First-principles data

Task: estimate the r²SCAN+U result for Ag2FeGaO4 in P-3m1.
Answer: max. phonon frequency 686 1/cm, arithmetic mean of the phonon frequencies 315 1/cm, Debye temperature from the first moment of the phonon density of states 605 K, largest gap in the phonon spectrum 0 1/cm, energy of zero-point lattice vibrations 58.6 meV per atom and constant-volume specific heat (Cv, 298 K) 0.395 J/(g K)

Q: What does r²SCAN give for CaP in P-62m?
A: The max. phonon frequency is 441 1/cm, the arithmetic mean of the phonon frequencies is 211 1/cm, the Debye temperature from the first moment of the phonon density of states is 405 K, the largest gap in the phonon spectrum is 49 1/cm, the energy of zero-point lattice vibrations is 39.2 meV per atom and the constant-volume specific heat (Cv, 298 K) is 0.639 J/(g K).

Q: What does r²SCAN+rVV10 give for C16H12FeN6S4 in P21/c?
A: The max. phonon frequency is 3294 1/cm, the arithmetic mean of the phonon frequencies is 980 1/cm, the Debye temperature from the first moment of the phonon density of states is 1880 K, the largest gap in the phonon spectrum is 1001 1/cm, the energy of zero-point lattice vibrations is 182.2 meV per atom and the constant-volume specific heat (Cv, 298 K) is 0.940 J/(g K).

Task: estimate the r²SCAN+rVV10 result for GeAs2Te4 in Pnma.
Answer: max. phonon frequency 203 1/cm, highest long-wavelength LO phonon frequency ωLO 203 1/cm, arithmetic mean of the phonon frequencies 105 1/cm, Debye temperature from the first moment of the phonon density of states 201 K, largest gap in the phonon spectrum 0 1/cm and energy of zero-point lattice vibrations 19.5 meV per atom

Task: estimate the r²SCAN+rVV10 result for grumiplucite (Bi2HgS4).
Answer: max. phonon frequency 353 1/cm, highest long-wavelength LO phonon frequency ωLO 353 1/cm, arithmetic mean of the phonon frequencies 156 1/cm, Debye temperature from the first moment of the phonon density of states 299 K, largest gap in the phonon spectrum 23 1/cm and energy of zero-point lattice vibrations 29.0 meV per atom

Task: estimate the r²SCAN result for Sr4(CN2)N2 in Pnma.
Answer: max. phonon frequency 2059 1/cm, highest long-wavelength LO phonon frequency ωLO 2059 1/cm, arithmetic mean of the phonon frequencies 334 1/cm, Debye temperature from the first moment of the phonon density of states 640 K, largest gap in the phonon spectrum 716 1/cm and energy of zero-point lattice vibrations 62.1 meV per atom

Q: What does r²SCAN+rVV10 give for ScBr3 in R-3?
A: The max. phonon frequency is 325 1/cm, the highest long-wavelength LO phonon frequency ωLO is 325 1/cm, the arithmetic mean of the phonon frequencies is 136 1/cm, the Debye temperature from the first moment of the phonon density of states is 262 K, the largest gap in the phonon spectrum is 17 1/cm and the energy of zero-point lattice vibrations is 25.4 meV per atom.

Q: What does r²SCAN give for hexagonal diamond Si?
A: The max. phonon frequency is 513 1/cm, the arithmetic mean of the phonon frequencies is 335 1/cm, the Debye temperature from the first moment of the phonon density of states is 643 K, the largest gap in the phonon spectrum is 0 1/cm, the energy of zero-point lattice vibrations is 62.4 meV per atom and the constant-volume specific heat (Cv, 298 K) is 0.703 J/(g K).
When Si (Fd-3m) is measured, the Debye temperature is 645 K (single crystal, 280 K).

Task: estimate the r²SCAN+rVV10 result for RbAuTe in Pmma.
Answer: max. phonon frequency 208 1/cm, highest long-wavelength LO phonon frequency ωLO 207 1/cm, arithmetic mean of the phonon frequencies 81 1/cm, Debye temperature from the first moment of the phonon density of states 155 K, largest gap in the phonon spectrum 0 1/cm and energy of zero-point lattice vibrations 15.0 meV per atom

Q: What does r²SCAN give for MgUB2O7 in Pbcm?
A: The max. phonon frequency is 1518 1/cm, the arithmetic mean of the phonon frequencies is 514 1/cm, the Debye temperature from the first moment of the phonon density of states is 986 K, the largest gap in the phonon spectrum is 156 1/cm, the energy of zero-point lattice vibrations is 95.6 meV per atom and the constant-volume specific heat (Cv, 298 K) is 0.446 J/(g K).

Task: estimate the r²SCAN+rVV10 result for InAsS4 in I-4.
Answer: max. phonon frequency 431 1/cm, highest long-wavelength LO phonon frequency ωLO 427 1/cm, arithmetic mean of the phonon frequencies 215 1/cm, Debye temperature from the first moment of the phonon density of states 413 K, largest gap in the phonon spectrum 74 1/cm and energy of zero-point lattice vibrations 40.0 meV per atom

Q: What does r²SCAN+rVV10 give for cubic CsK2Sb?
A: The max. phonon frequency is 132 1/cm, the highest long-wavelength LO phonon frequency ωLO is 126 1/cm, the arithmetic mean of the phonon frequencies is 79 1/cm, the Debye temperature from the first moment of the phonon density of states is 152 K, the largest gap in the phonon spectrum is 0 1/cm and the energy of zero-point lattice vibrations is 14.7 meV per atom.

Task: estimate the r²SCAN result for MgMnCr4Se8 in F-43m.
Answer: max. phonon frequency 307 1/cm, highest long-wavelength LO phonon frequency ωLO 304 1/cm, arithmetic mean of the phonon frequencies 182 1/cm, Debye temperature from the first moment of the phonon density of states 350 K, largest gap in the phonon spectrum 11 1/cm and energy of zero-point lattice vibrations 33.9 meV per atom

Q: What does r²SCAN+rVV10 give for ordered BaTe0.5Se0.5 in R-3m?
A: The max. phonon frequency is 159 1/cm, the highest long-wavelength LO phonon frequency ωLO is 159 1/cm, the arithmetic mean of the phonon frequencies is 89 1/cm, the Debye temperature from the first moment of the phonon density of states is 172 K, the largest gap in the phonon spectrum is 0 1/cm and the energy of zero-point lattice vibrations is 16.6 meV per atom.

Q: What does r²SCAN give for berthierite (FeSb2S4) in Pnma?
A: The max. phonon frequency is 352 1/cm and the highest long-wavelength LO phonon frequency ωLO is 352 1/cm.

Q: What does r²SCAN give for Zn3MnSe4 in P-43m?
A: The max. phonon frequency is 248 1/cm, the highest long-wavelength LO phonon frequency ωLO is 246 1/cm, the arithmetic mean of the phonon frequencies is 152 1/cm, the Debye temperature from the first moment of the phonon density of states is 292 K, the largest gap in the phonon spectrum is 0 1/cm and the energy of zero-point lattice vibrations is 28.3 meV per atom.

Task: estimate the r²SCAN result for CaSiO3-walstromite.
Answer: max. phonon frequency 1104 1/cm, highest long-wavelength LO phonon frequency ωLO 1103 1/cm, arithmetic mean of the phonon frequencies 457 1/cm, Debye temperature from the first moment of the phonon density of states 877 K, largest gap in the phonon spectrum 96 1/cm and energy of zero-point lattice vibrations 85.0 meV per atom
As measured, CaSiO3 (P-1) has a Debye temperature of 594 K (wollastonite, from elastic constants).

Task: estimate the r²SCAN result for LiH in Fm-3m.
Answer: max. phonon frequency 1126 1/cm, highest long-wavelength LO phonon frequency ωLO 1125 1/cm, arithmetic mean of the phonon frequencies 617 1/cm, Debye temperature from the first moment of the phonon density of states 1183 K, largest gap in the phonon spectrum 73 1/cm and energy of zero-point lattice vibrations 114.7 meV per atom
In the lab, LiH (Fm-3m) shows a zone-centre LO phonon of 1120 cm⁻¹ (natural Li, infrared reflectivity) and a Debye temperature of 1135 K (from elastic constants, from ultrasonic elastic constants).

Q: What does r²SCAN+U give for Sc2TiVO6 in R3?
A: The max. phonon frequency is 689 1/cm, the highest long-wavelength LO phonon frequency ωLO is 661 1/cm, the arithmetic mean of the phonon frequencies is 371 1/cm, the Debye temperature from the first moment of the phonon density of states is 713 K, the largest gap in the phonon spectrum is 0 1/cm and the energy of zero-point lattice vibrations is 69.1 meV per atom.

Q: What does r²SCAN give for Y2CuB4O10 in P21/c?
A: The max. phonon frequency is 1283 1/cm, the highest long-wavelength LO phonon frequency ωLO is 1268 1/cm, the arithmetic mean of the phonon frequencies is 551 1/cm, the Debye temperature from the first moment of the phonon density of states is 1057 K, the largest gap in the phonon spectrum is 0 1/cm and the energy of zero-point lattice vibrations is 102.5 meV per atom.

Q: What does r²SCAN give for HfO2 in Pbca?
A: The max. phonon frequency is 797 1/cm, the highest long-wavelength LO phonon frequency ωLO is 797 1/cm, the arithmetic mean of the phonon frequencies is 368 1/cm, the Debye temperature from the first moment of the phonon density of states is 705 K, the largest gap in the phonon spectrum is 0 1/cm and the energy of zero-point lattice vibrations is 68.4 meV per atom.
When HfO2 (P21/c) is measured, the Debye temperature is 484 K (polycrystal, from elastic constants, from sonic-resonance elastic moduli).

Task: estimate the r²SCAN result for La2O3 in R-3c.
Answer: max. phonon frequency 546 1/cm, highest long-wavelength LO phonon frequency ωLO 546 1/cm, arithmetic mean of the phonon frequencies 244 1/cm, Debye temperature from the first moment of the phonon density of states 469 K, largest gap in the phonon spectrum 0 1/cm and energy of zero-point lattice vibrations 45.5 meV per atom
Experiment gives La2O3 (P-3m1) a Debye temperature of 433 K.

Task: estimate the r²SCAN+rVV10 result for C7H3KN2O6 in C2/c.
Answer: max. phonon frequency 3221 1/cm and highest long-wavelength LO phonon frequency ωLO 3221 1/cm

Task: estimate the r²SCAN+U+rVV10 result for FeSb2F8 in P-1.
Answer: max. phonon frequency 596 1/cm, highest long-wavelength LO phonon frequency ωLO 596 1/cm, arithmetic mean of the phonon frequencies 242 1/cm, Debye temperature from the first moment of the phonon density of states 464 K, largest gap in the phonon spectrum 0 1/cm and energy of zero-point lattice vibrations 45.0 meV per atom

Q: What does r²SCAN give for hollandite BaRu6O12 in P4/n (remark: may be too low, without LO-TO splitting)?
A: The max. phonon frequency is 711 1/cm.

Task: estimate the r²SCAN+rVV10 result for Ba2ZnP2 in Ibam.
Answer: max. phonon frequency 287 1/cm, highest long-wavelength LO phonon frequency ωLO 283 1/cm, arithmetic mean of the phonon frequencies 145 1/cm, Debye temperature from the first moment of the phonon density of states 278 K, largest gap in the phonon spectrum 0 1/cm and energy of zero-point lattice vibrations 27.0 meV per atom

Q: What does r²SCAN+rVV10 give for Sr2CdAs2 in Cmc21?
A: The max. phonon frequency is 213 1/cm, the highest long-wavelength LO phonon frequency ωLO is 213 1/cm, the arithmetic mean of the phonon frequencies is 121 1/cm, the Debye temperature from the first moment of the phonon density of states is 232 K, the largest gap in the phonon spectrum is 0 1/cm and the energy of zero-point lattice vibrations is 22.5 meV per atom.

Q: What does r²SCAN+U give for Ni2SiO4 in Fd-3m?
A: The max. phonon frequency is 945 1/cm, the highest long-wavelength LO phonon frequency ωLO is 934 1/cm, the arithmetic mean of the phonon frequencies is 440 1/cm, the Debye temperature from the first moment of the phonon density of states is 844 K, the largest gap in the phonon spectrum is 204 1/cm and the energy of zero-point lattice vibrations is 81.8 meV per atom.
Experiment gives it a Debye temperature of 708 K (single crystal, from elastic constants, mean sound speed from measured single-crystal elastic constants).

Task: estimate the r²SCAN result for Cu2HgO4 in I41/a.
Answer: max. phonon frequency 692 1/cm, arithmetic mean of the phonon frequencies 344 1/cm, Debye temperature from the first moment of the phonon density of states 659 K, largest gap in the phonon spectrum 68 1/cm, energy of zero-point lattice vibrations 63.9 meV per atom and constant-volume specific heat (Cv, 298 K) 0.344 J/(g K)

Q: What does r²SCAN+U give for Sr4Mn3Ge3O15 in P63/m (remark: has imaginary modes; may be too low, without LO-TO splitting)?
A: The max. phonon frequency is 785 1/cm.

Q: What does r²SCAN+rVV10 give for Ba2GaGeN in P21/m (remark: may be too low, without LO-TO splitting)?
A: The max. phonon frequency is 616 1/cm.

Task: estimate the r²SCAN result for RbGdO2 in R-3m.
Answer: max. phonon frequency 495 1/cm, highest long-wavelength LO phonon frequency ωLO 473 1/cm, arithmetic mean of the phonon frequencies 225 1/cm, Debye temperature from the first moment of the phonon density of states 432 K, largest gap in the phonon spectrum 19 1/cm and energy of zero-point lattice vibrations 41.9 meV per atom